First-principles data

Task: estimate the PBEsol result for orthorhombic PbCrO4 (space group Cmmm) (remark: without LO-TO splitting).
Answer: highest zone-center phonon 674 cm⁻¹
Experiment gives PbCrO4 (P21/c) a highest zone-centre phonon of 879 cm⁻¹ (295 K, Raman scattering).

Q: What does MACE-MPA-0+D3(BJ) (machine-learned potential) give for orthorhombic YScInN3 (space group Imm2) (remark: without LO-TO splitting)?
A: The highest zone-center phonon is 527 cm⁻¹.

Q: What does PET-MAD-S 1.6+D3(BJ) (machine-learned potential) give for rhombohedral In5P2As3 (space group R3m) (remark: without LO-TO splitting)?
A: The highest zone-center phonon is 328 cm⁻¹.

Task: estimate the MACE-MPA-0+D3(BJ) (machine-learned potential) result for tetragonal LiSbSe2 (space group P4/nmm) (remark: without LO-TO splitting).
Answer: highest zone-center phonon 247 cm⁻¹

Q: What does PET-OMat-S (machine-learned potential) give for monoclinic Hf2CoNi3Si4 (space group Cm) (remark: without LO-TO splitting)?
A: The highest zone-center phonon is 505 cm⁻¹.

Q: What does PET-MAD-S 1.6 (machine-learned potential) give for hexagonal TiMoN2 (space group P-6m2) (remark: without LO-TO splitting)?
A: The highest zone-center phonon is 651 cm⁻¹.

Q: What does MEAM (force field) give for hexagonal CoCu (space group P63/mmc) (remark: without LO-TO splitting)?
A: The highest zone-center phonon is 231 cm⁻¹.

Q: What does MACE-MPA-0 (machine-learned potential) give for tetragonal TiMoN (space group I-4m2) (remark: without LO-TO splitting)?
A: The highest zone-center phonon is 592 cm⁻¹.

Task: estimate the PET-OMat-S (machine-learned potential) result for trigonal TaSi3C4 (space group P3m1) (remark: without LO-TO splitting).
Answer: highest zone-center phonon 844 cm⁻¹

Task: estimate the PBEsol result for hexagonal Ni2PAs (space group P-6m2) (remark: without LO-TO splitting).
Answer: highest zone-center phonon 313 cm⁻¹

Q: What does PET-OMat-S+D3(BJ) (machine-learned potential) give for Bi2Sb4Te9 (space group C2/m) (remark: without LO-TO splitting)?
A: The highest zone-center phonon is 158 cm⁻¹.

Task: estimate the PBEsol result for trigonal InGaSb2 (space group P3m1) (remark: without LO-TO splitting).
Answer: highest zone-center phonon 205 cm⁻¹